DFT results

BeZnPbSiAs4 (I-4)
functional: MACE-MPA-0 (machine-learned potential)
remark: without LO-TO splitting
highest zone-center phonon frequency: 457 cm⁻¹

ordered InP0.5Sb0.5 (P3m1)
functional: DFT (PBEsol)
lowest optical phonon at the zone centre (negative if imaginary): 26.52 cm⁻¹

Cu2 Ga3 (P-3m1), +2.25% uniaxial strain along [0001], other dimensions held
functional: PET-OMAD-S (machine-learned potential)
energy relative to the unstrained cell: 2.925 meV/atom
uniaxial stress, positive in tension: 2.735 GPa

Au1 Ni1 Pt1 Ta1 (I-4m2), on the lattice of TaIrPtNi
functional: DFT (PBEsol)
density of states within about 0.2 eV of the Fermi level: 0.840 states/eV per atom
mean Fermi velocity: 2.281 10⁵ m/s
largest spin moment on one atom: 0.000 μB
Drude plasma energy (mean over directions): 3.192 eV
Drude plasma energy (in the basal plane): 3.370 eV
Drude plasma energy (along c): 2.803 eV

Ni1 Si4 Ti1 (R-3m)
functional: DFT (r2SCAN)
volume: 14.6 Å³ per atom

Li3LuSc2Te6 (P-31m)
functional: DFT (PBEsol)
calculated band gap: 0.45 eV

Al1 Hf1 Ir2 Y1 (I-4m2)
functional: hybrid DFT (HSE06)
density of states within about 0.2 eV of the Fermi level: 0.537 states/eV per atom

Al1 Ga2 N3 (I-4m2)
functional: TASK
calculated smallest direct gap: 3.603 eV
measured: Al1 Ga2 N3 (alloy, P63mc): band gap 4.09 eV (film, photoluminescence peak)

Au6 Cu2 Zn1 (P-1)
functional: WC
remark: doubtful: it includes the strain energy of another functional's geometry
energy of mixing from Au2Cu and Au2Zn in the C2/m structure: -7.893 meV/atom

ScAlO3 (Pmc21), on the lattice of YAlO3
functional: evGW@r2SCAN
calculated smallest direct gap: 6.952 eV

BaZrO3 (R-3)
functional: DFT (r2SCAN)
volume: 16.4 Å³ per atom
measured: BaZrO3 (Pm-3m): volume 14.73 Å³/atom (diffraction)

Si1 Ta1 Ti1 (I4/mmm)
functional: PBEsol+DMFT
largest lasting moment of a d shell in the paramagnet: 0.219 μB
largest instantaneous moment of a d shell: 1.643 μB
mass enhancement of the quasiparticles: 1.197

Ti4S5Se3 (Pm), on the lattice of Zr4S5Se3
functional: rVV10
mean distance to the nearest neighbour: 2.436 Å
mean distance from the Ti site to its 6 nearest neighbours: 2.568 Å

Ca5B3O9F (Cm)
functional: DFT (r2SCAN)
lowest optical phonon at the zone centre (negative if imaginary): 35.51 cm⁻¹
mean electronic relative permittivity: 2.787
long-wavelength refractive index (mean over directions): 1.669

Al4 As4 Bi1 In1 (R3m)
functional: DFT (PBEsol)
lowest optical phonon at the zone centre (negative if imaginary): 30.66 cm⁻¹
mean lattice thermal conductivity at 300 K: 13.45 W/(m K)
lattice thermal conductivity across the c axis at 300 K: 17.03 W/(m K)
mean lattice thermal conductivity at 300 K with a single isotope of each element: 13.46 W/(m K)

V6MoW3 (Amm2)
functional: PET-OMAD-S (machine-learned potential)
shear modulus (Hill average): 44.05 GPa
Young's modulus (Hill average): 123.6 GPa
highest zone-centre vibration of the computed cell: 282.8 cm⁻¹
energy of mixing from V3W2 and V3Mo2 in the I4/mmm structure: 0.935 meV/atom
Poisson's ratio (Hill average): 0.403
longitudinal speed of sound in a polycrystal: 4.896 km/s

H1 I2 Tl1 (I4/mcm)
functional: DFT (r2SCAN)
volume: 33.8 Å³ per atom

Cd1 Cu1 Pt2 (P4mm)
functional: DFT (PBEsol)
remark: doubtful
resistivity from phonons at 300 K (in the basal plane): 5.564 μΩ cm
resistivity from phonons at 300 K (along c): 8.220 μΩ cm
electrons' mean free path at 300 K: 14.50 nm

Cu1 Pt2 W1 (P4/mmm)
functional: EAM (force field)
elastic constant C44: 72.00 GPa
Poisson's ratio (Hill average): 0.382
longitudinal speed of sound in a polycrystal: 3.742 km/s
transverse speed of sound in a polycrystal: 1.633 km/s
elastic Debye temperature: 223.9 K

Ba1 Ga2 In1 Zn1 (F222)
functional: OFR2
density of states within about 0.4 eV of the Fermi level: 0.323 states/eV per atom

ordered AlSb0.75As0.25 (P-43m)
functional: DFT (PBEsol)
mean electron effective mass: 0.17 electron masses

Au1 Ca1 Ge1 (P-6m2)
functional: PBEsol+SOC
density of states within about 0.2 eV of the Fermi level: 0.331 states/eV per atom

InSnF5 (Immm), +1.5% biaxial strain in the (001) plane, other dimensions held
functional: DFT (PBEsol)
energy relative to the unstrained cell: 2.690 meV/atom
mean in-plane stress, positive in tension: 1.345 GPa

AuPt3 (I4/mmm)
functional: hybrid DFT (HSE06)
density of states within about 0.2 eV of the Fermi level: 0.972 states/eV per atom
mean Fermi velocity: 4.090 10⁵ m/s

CsKS (R-3m)
functional: DFT (PBEsol)
elastic constant C13: 13.37 GPa
elastic constant C33: 25.23 GPa
elastic constant C44: 10.07 GPa
Poisson's ratio (Hill average): 0.303
longitudinal speed of sound in a polycrystal: 3.035 km/s
transverse speed of sound in a polycrystal: 1.612 km/s

Y2ZrN3 (P-3m1), at 16 GPa
functional: PET-OMAD-S (machine-learned potential)
remark: without LO-TO splitting
highest zone-center phonon frequency: 578 cm⁻¹

Al1 Ge1 P1 (P3m1)
functional: DFT (PBEsol)
remark: without LO-TO splitting
highest zone-center phonon frequency: 432 cm⁻¹

Os1 Re7 (P-6m2)
functional: DFT (r2SCAN)
bulk modulus: 402 GPa

Ga3 Gd1 O6 (C2/m)
functional: DFT (r2SCAN)
shear modulus (Hill average): 62.53 GPa
Young's modulus (Hill average): 162.7 GPa
highest zone-centre vibration of the computed cell: 775.7 cm⁻¹
largest spin moment on one atom: 6.911 μB
Poisson's ratio (Hill average): 0.301
longitudinal speed of sound in a polycrystal: 5.986 km/s

BaCu2Al (R-3m)
functional: DFT (LDA)
remark: without LO-TO splitting
highest zone-center phonon frequency: 338 cm⁻¹

O6 V2 Zn1 (C2)
functional: DD-RSH-CAM
remark: doubtful: this method may have relaxed the cell to another structure than the given one
calculated smallest direct gap: 5.611 eV
measured: O6 V2 Zn1 (C2/m): smallest direct gap 2.6 eV (powder, diffuse reflectance)

Cr1 W5 (P4/mmm)
functional: PET-OMat-S (machine-learned potential)
shear modulus (Hill average): 128.3 GPa
Young's modulus (Hill average): 334.1 GPa
elastic constant C11: 470.2 GPa
elastic constant C12: 183.4 GPa
elastic constant C13: 188.8 GPa
elastic constant C33: 475.1 GPa